{"compound": "C3H3BrN2O3", "space_group": "P21/m", "method": "HSE06+D3(BJ)", "theoretical band gap [eV]": 4.20}
{"compound": "tetragonal Al5Mn2Mo", "space_group": "I4/mmm", "system": "[100] axis strained uniaxially by -1.5%", "method": "HSEsol", "remark": "doubtful", "average volume per atom [Å³ per atom]": 14.3}
{"compound": "triclinic C50H60N4S2", "space_group": "P-1", "system": "P = 2 GPa", "method": "r²SCAN+D4", "remark": "doubtful: the cell isn't fully relaxed", "theoretical Eg^dir [eV]": 0.730}
{"compound": "tetragonal AlTiW6", "space_group": "P4/mmm", "method": "MACE-MPA-0 (machine-learned potential)", "lowest q = 0 optical phonon frequency ν_opt (minus sign if imaginary) [cm^-1]": 102.3}
{"compound": "cubic MnTe", "space_group": "F-43m", "system": "+0.75% biaxial strain parallel to (111)", "method": "LDA", "net spin moment [μB per atom]": 2.26}
{"compound": "rhombohedral F6IRb", "space_group": "R-3m", "method": "HSE06", "theoretical Eg^dir [eV]": 5.206, "median optical transition energy [eV]": 9.539}
{"compound": "SnPb4S2Te3", "space_group": "I4mm", "system": "+0.8% biaxial strain in the (001) plane", "method": "HSE06", "theoretical band gap [eV]": 0.39}
{"compound": "KRb2Ag3O6", "space_group": "C2/m", "system": "C2/m order with 67% unlike pairs", "method": "HSE06", "average volume per atom [Å³ per atom]": 17.2}
{"compound": "tetragonal AgFePt2", "space_group": "P4/mmm", "method": "EAM (force field)", "G_Hill [GPa]": 50.83, "VRH Young's modulus [GPa]": 139.2, "c11 [GPa]": 303.7, "c12 [GPa]": 128.6, "c13 [GPa]": 155.1, "c33 [GPa]": 173.9}
{"compound": "orthorhombic Ag2GeMgSe4", "space_group": "Aem2", "method": "vdW-DF", "remark": "doubtful: it includes the strain energy of another functional's geometry", "relative energy vs. I-42m ordering [meV atom⁻¹]": 51.21}
{"compound": "triclinic C3H5N9", "space_group": "P-1", "system": "-3% biaxial strain parallel to (001)", "method": "evGW0@r²SCAN", "theoretical band gap [eV]": 6.76}
{"compound": "Ge5Si3", "space_group": "P-4m2", "method": "r2SCAN", "formation energy from the elements [eV per atom]": 0.02}
{"compound": "tetragonal CoRh6Ta", "space_group": "P4/mmm", "method": "HSE06", "remark": "doubtful: it includes the strain energy of another functional's geometry", "formation energy from the elements [eV per atom]": -0.44}
{"compound": "tetragonal CdSe5Sn4", "space_group": "I4/mmm", "method": "PET-MAD-S 1.6 (machine-learned potential)", "lowest q = 0 optical phonon frequency ν_opt (minus sign if imaginary) [cm^-1]": -57.36}
{"compound": "tetragonal Cs2F5In", "space_group": "P4/mmm", "system": "+1.5% biaxial strain parallel to (001)", "method": "HSE06+BSE", "Eb^exc of the direct-exciton ground state [eV]": 2.296, "spectral position of the lowest-energy bright exciton [eV]": 5.142, "BSE refractive index at 589 nm": 1.528}
{"compound": "tetragonal GaS4V2", "space_group": "I41/amd", "system": "[110] axis strained uniaxially by -2%", "method": "r2SCAN", "net spin moment [μB per atom]": 0.00}
{"compound": "Ca2AgCuS2F2", "space_group": "P-4m2", "method": "HSE06", "formation energy from the elements [eV per atom]": -2.14}
{"compound": "rhombohedral AlLiS2", "space_group": "R3m", "method": "PBEsol", "c13 [GPa]": 20.03, "c33 [GPa]": 130.7, "c44 [GPa]": 0.97, "median optical transition energy [eV]": 6.559, "Hill-averaged Poisson ratio": 0.381}
{"compound": "orthorhombic P2W", "space_group": "Cmc21", "system": "+4.5% shear deformation between [001] and [100]", "method": "r2SCAN", "average nearest-neighbor distance ⟨dNN⟩ [Å]": 2.252, "minimum first-shell distance around P [Å]": 2.152, "longest P bond length in the first coordination shell [Å]": 2.152}
{"compound": "trigonal LaLuO3", "space_group": "P3m1", "system": "(11-20) biaxial strain, ε∥ = +1.6%, ε⊥ = 0", "method": "vdW-DF-C09", "harmonic mean of the directional hole effective masses [m₀]": 1.099}
{"compound": "VIr", "space_group": "Pm-3m", "method": "r²SCAN+SOC", "net spin moment [μB per atom]": 0.95}
{"compound": "tetragonal Au4RhSc5", "space_group": "P4/mmm", "method": "optB86b-vdW", "remark": "doubtful: it includes the strain energy of another functional's geometry", "formation energy from the elements [eV per atom]": -0.86}
{"compound": "Pt5Pd", "space_group": "P4/mmm", "method": "HSE06", "average volume per atom [Å³ per atom]": 15.1}
{"compound": "1T-Te2Zr", "space_group": "P-3m1", "system": "+3.6% shear deformation between [11-20] and [1-100]", "method": "PBEsol", "DOS within ~0.2 eV of EF [states/eV per atom]": 0.321, "avg. Fermi velocity vF [10⁵ m/s]": 4.614}
{"compound": "C5H5NO3S", "space_group": "P21/c", "method": "HSE06+D3", "lattice parameter a [Å]": 5.300, "cell parameter along the b axis [Å]": 15.35, "cell length c [Å]": 7.739, "density [g/cm³]": 1.816, "average nearest-neighbor distance ⟨dNN⟩ [Å]": 1.192, "conventional-cell β [°]": 112.3, "experiment": "a = 5.428 Å (single crystal, 298 K, single-crystal X-ray diffraction, on the paper's own axes)"}
{"compound": "rhombohedral InO4ScZn", "space_group": "R3m", "system": "-2% biaxial strain parallel to (0001)", "method": "r2SCAN", "lattice parameter a [Å]": 3.344, "cell length c [Å]": 26.88, "density [g/cm³]": 5.536, "average nearest-neighbor distance ⟨dNN⟩ [Å]": 2.019, "minimum first-shell distance around Zn [Å]": 1.969, "longest Zn bond length in the first coordination shell [Å]": 2.018}
{"compound": "rock-salt FRb", "system": "[001] axis strained uniaxially by +2%", "method": "PBEsol", "E(ε) − E(0) [meV atom⁻¹]": 1.110, "uniaxial stress (tension positive) [GPa]": 0.981}
{"compound": "Co2Ag3Ir3", "space_group": "Amm2", "method": "MACE-MPA-0 (machine-learned potential)", "lowest q = 0 optical phonon frequency ν_opt (minus sign if imaginary) [cm^-1]": 50.05}
{"compound": "tetragonal FeGe2Ti2", "space_group": "P4/mbm", "method": "r2SCAN", "remark": "doubtful", "average volume per atom [Å³ per atom]": 15.1}
{"compound": "rhombohedral Al5As7GaIn", "space_group": "R3m", "method": "PBEsol", "electron effective mass m* [m₀]": 0.08}
{"compound": "tetragonal F2Mg", "system": "-1% biaxial strain parallel to (001)", "method": "CHGNet 0.3.0 (machine-learned potential)", "E(ε) − E(0) [meV atom⁻¹]": 1.070, "mean in-plane stress σ∥ (positive = tensile) [GPa]": -1.581}
{"compound": "MoWGe4", "space_group": "Cmmm", "method": "TPSS", "DOS within ~0.2 eV of EF [states/eV per atom]": 0.227}